At the DFT-r2SCAN level, tau-MnAl (P4/mmm) shows a largest atomic moment of 3.19 μB, a magnetisation of 0.00 T, a size of the spin polarisation at Fermi level of 0.00 % and a lead of parallel spins over the best other order of -53 meV per magnetic atom. Measurements on MnAl (L1_0, P4/mmm) find a saturation magnetisation of 0.704 T. Measurements on MnAl (τ, P4/mmm) find an ordered moment of 1.94 μB (for Mn).

According to DFT-HSE06, BrHg27S26 (F-43m, cubic) has a density of 7.38 g/cm³ and an energy above competing phases of 8 meV/atom.

At the the study of adsorption in HSE06+D4 (starting from r²SCAN's structures) level, the (111) surface of BMgRu (Fddd, orthorhombic) (remark: on one of two sides that nearly tie) shows an adsorption energy of H by HSE06+D4 of -1.22 eV.

At the r²SCAN+rVV10 level, AuO3Ta (C2/m, monoclinic) shows a density of 9.75 g/cm³, an energy above competing phases of 104 meV/atom and a cohesive energy of 6.21 eV/atom.

According to r²SCAN+U, the (010) surface of Sc2V3O8 (P-1) has an adsorption energy of H on an anion of -0.45 eV.

At the r²SCAN+rVV10 level, Al2Ge3La2 (C2/m, monoclinic) shows a bulk modulus of 73 GPa.

At the rev-vdW-DF2 level, In2Mg2S5 (P-3m1, trigonal) shows a volume of 22 Å³ per atom.

At the DFT-r2SCAN level, the (100) surface of Be2Hf2Tl (P4/mbm, tetragonal) shows a work function of 3.6 eV.

According to DFT-HSE06, Gd3LuMo6O24 (P1, triclinic) has a calculated band gap with spin-orbit coupling of 4.70 eV.

At the DFT-HSE06 level, As2Cd (Pna21, orthorhombic) shows a calculated band gap of 1.6 eV. In experiments on As2Cd (tetragonal, I4122), the band gap is 1.0 eV.

According to DFT-r2SCAN, Li2O (Fm-3m) has a volume of 8 Å³ per atom. Experimentally, it has a volume of 8.19 Å³/atom (diffraction).

At the DFT-r2SCAN level, the (10-1) surface of Au6CdMg3 (P21/m, monoclinic) shows a surface energy of 0.9 J/m².

According to r²SCAN+rVV10, As7In8MoS32 (I-4, tetragonal) has a volume of 25 Å³ per atom.

At the r²SCAN+rVV10 level, the (100) surface of NaSe5Sn4 (I4/m, tetragonal) shows a work function of 4.5 eV.

According to DFT-r2SCAN, the (001) surface of Cu4SeTe3 (Pmn21, orthorhombic) has a surface energy of 0.3 J/m².

According to DFT-r2SCAN, Nb4Re (R-3m, rhombohedral) has a density of 10.79 g/cm³, an energy above competing phases of -14 meV/atom, a cohesive energy of 6.85 eV/atom and a states at Fermi level of 0.75 per eV per atom.

According to r²SCAN+rVV10, the (101) surface of BrKO2S (Pmmn, orthorhombic) has a surface energy of 0.2 J/m².

According to DFT-r2SCAN, Hg2InSb5 (Cm, monoclinic) has a calculated band gap of 0.0 eV.

According to DFT-r2SCAN, the (10-1) surface of AuBi3O6 (P2/m, monoclinic) has a surface energy of 0.4 J/m².

According to a hydrogen-like model (on r²SCAN+rVV10's band mass), Sn on Al's site in Ga7AlSb8 (F-43m) (remark: a hydrogen-like estimate) has a defect's donor level by HSE06, below the conduction-band bottom of 0.01 eV and a defect's deepest level by HSE06, from the nearer band edge of 0.01 eV.

According to DFT-r2SCAN, the (11-20) surface of Bi2Hf6Os (P-62m, hexagonal) has a surface energy of 1.4 J/m².

According to DFT-r2SCAN, Cu2RuY3 (P4/mmm, tetragonal) has a mean energy of a set of vacancies of 1.21 eV.

At the DFT-r2SCAN level, CoLaO3 (Pnma, orthorhombic) shows an elongation of the equilibrium shape of 1.01, a flatness of the equilibrium shape of 1.03, a mean surface energy of the equilibrium shape of 1.52 J/m², a formation energy of a 5 nm particle of -2.408 eV per atom and a sphericity of the equilibrium shape of 0.93.

At the DFT-r2SCAN level, the (121) surface of chrysoberyl (Al2BeO4) shows a surface energy of 2.0 J/m².

At the DFT-r2SCAN level, Cu2GeTe3 (Imm2) shows a formation energy of -0.1 eV per atom. Experimentally, Cu2GeTe3 (phase not stated) has a formation enthalpy of -92 kJ/mol (298 K, EMF).

According to r²SCAN+rVV10, Na3SbSe3 (P213, cubic) has a net magnetic moment of 0.0 μB per atom.

According to DFT-r2SCAN, Sr2Ru2O7 (Fd-3m) has a density of 5.71 g/cm³, an energy above competing phases of 81 meV/atom, a cohesive energy of 5.17 eV/atom and a states at Fermi level of 0.22 per eV per atom.

At the PET-MAD, on structures that it relaxed and DFT didn't level, the (001) surface of BaNb7O9 (P4/mmm) (remark: on the BaO side of (001), O next to Ba, H to O) shows an energy of H2O's fragments side by side by a learned potential, which relaxed the structures of -1.32 eV.

At the DFT-r2SCAN level, Bi15Sc16RuS48 (R3) shows a shear modulus of 27 GPa and a Young's modulus of 71 GPa.

At the derived from HSE06 and from a hydrogen-like model (on r²SCAN's band mass) level, Zn-site Li in GeP4SiZn2 (I-4, tetragonal) shows a distance of the dopant's acceptor level from the nearer band edge of 0.04 eV.

At the DFT-r2SCAN level, PtSr2Zn3 (Fmmm, orthorhombic) shows a mean energy of a set of vacancies of 0.98 eV.

At the DFT-r2SCAN level, the (010) surface of Cu2Dy3Ga3 (Cmcm, orthorhombic) shows a work function of 3.2 eV.